crystal; symmetry; case; method; result; experimental value
orthorhombic Y2MgIr2; Immm, #71; (001) surface; r²SCAN; E_surf 1.4 J/m²; -
orthorhombic BeB2; Cmcm, #63; -; r2SCAN+rVV10; E_form -0.1 eV/atom; BeB2 (phase not stated): formation enthalpy -15.5 kcal/mol (298 K)
ScIn3; I4/mmm; -; r2SCAN+rVV10; volume per atom 23 Å³ per atom; ScIn3 (Pm-3m): volume 22.18 Å³/atom (diffraction)
cubic LiRhIn2; Fm-3m, #225; (111) surface; r2SCAN+rVV10; E_surf 1.1 J/m²; -